Simulation summary

- LiAg3I4 in I-42m, +2% biaxial strain in the (001) plane: PET-OMAD-S (machine-learned potential) volume 33 Å^3/atom
- rhombohedral TiBaO3, -2.4% axial strain in the [1-100] direction: r2SCAN volume 13 Å^3/atom; vs measured: unstrained TiBaO3 (R3m): volume 12.84 Å³/atom (diffraction)
- rhombohedral KHCl2 in R-3m, rhombohedral: HSE06 volume 31 Å^3/atom
- HfZrCr2Mo2 in Imm2: AM05 volume 16 Å^3/atom